Calculated properties

CaFeRuNi$_{3}$ intermetallic (space group P6/mmm, hexagonal) (2/2 SL) was studied in DFT (PBEsol), where its formation energy from the elements equals 0.08 eV/atom.
Within r2SCAN meta-GGA, YInN (space group P3m1) (2 + 2 superlattice) is found to have a formation energy from the elements of -0.73 eV/atom.
Within MACE-MPA-0 (machine-learned potential), the titanium niobium carbide TiNbC (space group P$\bar{3}$m1, trigonal) (4/4 SL) is found to have a formation energy from the elements of -0.59 eV/atom.
FPbSbZn (space group P4/nmm, tetragonal) was studied in DFT (PBEsol), where its formation energy from the elements equals -0.81 eV/atom.
Ir$_{2}$Co$_{3}$Ni$_{3}$ intermetallic (space group Pmn2$_{1}$, orthorhombic) (2/2 SL) was studied in HSE06 hybrid DFT (remark: doubtful: it includes the strain energy of another functional's geometry), where its formation energy from the elements equals -0.09 eV/atom.
Within revTPSS, the yttrium scandium nitride YScN$_{2}$ (space group P4/mmm, tetragonal) (1/1 SL) is found to have a formation energy from the elements of -1.83 eV/atom.
Within DFT (PBEsol), CuAl$_{2}$Ru$_{2}$ intermetallic (space group P4/m, tetragonal) (1/1 SL) is found to have a formation energy from the elements of -0.39 eV/atom.
Within MS0, Bi$_{2}$Ga$_{2}$SSe (space group Cm, monoclinic) (1/1 SL) (remark: doubtful: it includes the strain energy of another functional's geometry) is found to have a formation energy from the elements of -0.30 eV/atom.
Within DFT (PBEsol), Al$_{3}$CoNi$_{2}$PtRu (space group R3m, rhombohedral) (1/1 SL) is found to have a formation energy from the elements of -0.52 eV/atom.
the hafnium gallium carbide Hf$_{2}$GaC (space group R$\bar{3}$m, rhombohedral) was studied in vdW-DF-C09 (remark: doubtful: it includes the strain energy of another functional's geometry), where its formation energy from the elements equals -0.83 eV/atom.
Within r2SCAN meta-GGA, Fe3CoPt2 (space group P2/m) (remark: doubtful: it includes the strain energy of another functional's geometry) is found to have a formation energy from the elements of -0.23 eV/atom.
LiPdAu intermetallic (space group Imma, orthorhombic) (1/1 SL) was studied in DFT (PBEsol), where its formation energy from the elements equals -0.28 eV/atom.
TaMoV2C2 (space group Pm) was studied in OFR2 (remark: doubtful: it includes the strain energy of another functional's geometry), where its formation energy from the elements equals -0.50 eV/atom.
the titanium niobium carbide Ti$_{2}$Nb$_{2}$C$_{3}$ (space group C2/m, monoclinic) was studied in DFT (PBEsol), where its formation energy from the elements equals -0.79 eV/atom.
SrY2Se2S2 (space group P2) (2 + 2 superlattice) was studied in WC (remark: doubtful: it includes the strain energy of another functional's geometry), where its formation energy from the elements equals -2.16 eV/atom.
Cd$_{2}$K$_{2}$O$_{4}$RbTl (space group P4mm, tetragonal) (1/1 SL) was studied in SevenNet-l3i5+D3(BJ) (machine-learned potential), where its formation energy from the elements equals -1.00 eV/atom.
Within vdW-DF2, Cd5Y (space group Cmmm) (remark: doubtful: it includes the strain energy of another functional's geometry) is found to have a formation energy from the elements of -0.09 eV/atom.
Within r2SCAN+rVV10, TiRh$_{3}$ intermetallic (space group Pm$\bar{3}$m, cubic) (remark: doubtful: it includes the strain energy of another functional's geometry) is found to have a formation energy from the elements of -0.68 eV/atom.
MgCo$_{2}$In intermetallic (space group P4/mmm, tetragonal) was studied in RPA@r2SCAN, where its formation energy from the elements equals 0.13 eV/atom.
When AuIn2 (Fm-3m) is measured, the formation enthalpy is -0.26 eV/atom (298.15 K). Within DFT (PBEsol), AuIn$_{2}$ intermetallic (space group I4/mcm, tetragonal) is found to have a formation energy from the elements of -0.18 eV/atom.
Ge$_{2}$Po$_{2}$STe (space group Pm, monoclinic) (1/1 SL) was studied in r2SCAN+rVV10 (remark: doubtful: it includes the strain energy of another functional's geometry), where its formation energy from the elements equals -0.02 eV/atom.
Within DFT (PBEsol), LuScNi$_{2}$Al$_{4}$ intermetallic (space group Amm2, orthorhombic) (1/1 SL) is found to have a formation energy from the elements of -0.66 eV/atom.
Pt$_{3}$Au intermetallic (space group Pm$\bar{3}$m, cubic) was studied in vdW-DF-cx, where its formation energy from the elements equals 0.07 eV/atom.
As measured, RuSi (phase not stated) has a formation enthalpy of -84.5 kJ/mol (298 K). CsCl-type RuSi was studied in HSE06 hybrid DFT, where its formation energy from the elements equals -0.84 eV/atom.
As measured, Pt3Sn (Pm-3m) has a formation enthalpy of -200 kJ/mol (give or take 0.022, at 298 K, by direct calorimetry). Within LAK, Cu3Au-type Pt$_{3}$Sn is found to have a formation energy from the elements of -0.34 eV/atom.
In the lab, CuInSe2 (I-42d) shows a formation enthalpy of -200 kJ/mol. the copper indium selenide CuInSe$_{2}$ (space group P$\bar{4}$m2, tetragonal) was studied in PET-MAD-S 1.6 (machine-learned potential), where its formation energy from the elements equals -0.55 eV/atom.
Within PET-OMat-S (machine-learned potential), defect chalcopyrite HgGa2S4 (space group I-4) is found to have a formation energy from the elements of -0.55 eV/atom.
WAl$_{5}$ intermetallic (space group P6$_{3}$22, hexagonal) was studied in HSE06 hybrid DFT, where its formation energy from the elements equals -0.18 eV/atom.
the sodium titanium aluminum telluride Na$_{2}$TiAlTe$_{4}$ (space group P$\bar{3}$m1, trigonal) (1/1 SL) was studied in DFT (PBEsol), where its formation energy from the elements equals -0.70 eV/atom.
Within PET-OMat-S (machine-learned potential), Ti2WAl2Ga (space group C2/m) is found to have a formation energy from the elements of -0.24 eV/atom.
HInSe (space group Pm, monoclinic) was studied in RPA@r2SCAN, where its formation energy from the elements equals -0.40 eV/atom.
Na2Cu2BrClI2 (space group P3m1) (1 + 1 superlattice) was studied in HSE06 hybrid DFT, where its formation energy from the elements equals -1.08 eV/atom.